With r2SCAN meta-GGA, we obtain for W2Mo2S7Se (space group #6) a directionally averaged hole effective mass (harmonic mean) of 0.676 mₑ. With DFT (PBEsol), we obtain for Fe2CoMn (space group #123) (at the lattice parameters of Fe2CoPd) a net magnetic moment μ of 2.34 μ_B/atom. Calculations on Ba2MnMoO6 (space group #225) (+4.5% equibiaxial strain in (001), other strain components zero) with RPBE yield a theoretical Eg of 0.00 eV. Calculations on FeCoMnNi (space group #47) (at the lattice parameters of FeCoPtNi) with DFT (PBEsol) (remark: doubtful) yield an average electron speed at the Fermi level of 2.313 10⁵ m/s. Calculations on PdPTe (space group Cm) (-2% uniaxial strain along [100]) with DFT-LDA yield a mean atomic volume of 19.1 Å³ per atom. With DFT-LDA, we obtain for lithia (space group #224) a density of 1.470 g/cc, a mean nearest-neighbor separation of 1.763 Å, a length of lattice vector a of 4.072 Å and a ⟨d⟩ from the Li site to its 2 NNs of 1.763 Å. Measurements on Li2O (CaF2 type, Fm-3m) find a density of 2.013 g/cm³. With PET-MAD-S 1.6 (machine-learned potential), we obtain for alpha-cristobalite germanium oxide (space group #92) a mean atomic volume of 14.7 Å³ per atom. Experimentally, GeO2 (P42/mnm) has a volume of 9.23 Å³/atom (diffraction). With DFT (PBE), we obtain for Ba4PdO6 (space group #167) (+2.4% equibiaxial strain in (10-10), other strain components zero) a directionally averaged hole effective mass (harmonic mean) of 1.470 mₑ, a strain energy per atom of 9.549 meV atom⁻¹ and an avg. in-plane stress (+ = tension) of 3.601 GPa. Calculations on Ge2Si (space group #156) with DFT (PBE) yield a theoretical lowest direct bandgap of 0.696 eV. With DFT (PBEsol), we obtain for Ti3N2O3 (space group Cmc21) (+1.6% biaxial strain in the (001) plane) a theoretical lowest direct bandgap of 1.740 eV. Calculations on Pb2SSe (space group #123) (uniaxial strain ∥ [001]: +1%) with DFT (PBEsol) yield a strain energy per atom of 1.083 meV atom⁻¹ and a longitudinal stress in uniaxial tension (+) or compression (−) of 1.304 GPa. With DFT (PBE), we obtain for Pb4S3Se (space group #166) (uniaxial strain ∥ [0001]: -0.8%) a mean atomic volume of 27.7 Å³ per atom.